First-principles data

We ran Boltzmann equation in the hybrid HSE06 on zinc-blende BP (F-43m) (temperature: 300) and found that its direction-averaged lattice thermal conductivity κ_lat at 300 K from the HSE06 phonon BTE is 554.73 W/m-K, its LTC in the most thermally resistive direction at 300 K from the phonon Boltzmann equation at the HSE06 level is 554.73 W/m-K, its lattice thermal conductivity anisotropy ratio κ_max/κ_min at 300 K (BTE, HSE06) is 1.00, its average phonon broadening relative to mode frequency at 300 K from the BTE with the HSE06 hybrid functional is 0.14 % and its κC/(κP + κC) at 300 K (phonon BTE, HSE06) is 0.11 %. In the lab, it shows a thermal conductivity of 350 W/(m K) (300 K).